Compound; Symmetry; Method; Maximum on-site magnetic moment [μ_B]; Saturation magnetisation μ_0M_s [T]; Magnetic energy difference ΔE = E_other − EFM (lowest-energy other order) [meV per magnetic atom]; experimental value
KCr3F9; C2/c; r2SCAN+U; 3.12; 0.00; -6; -
Na2MnCl6; P42/mnm; GGA-PBE; 2.72; 0.00; 0.0; -
KAgF3; Pnma; r²SCAN; 0.46; 0.00; -31; ordered moment 0.47 μB (for Ag, give or take 0.15, at 2 K, by neutron diffraction, on a powder)
CaMn(SeO3)2; Pc; r2SCAN+U; 4.28; 0.00; -8; -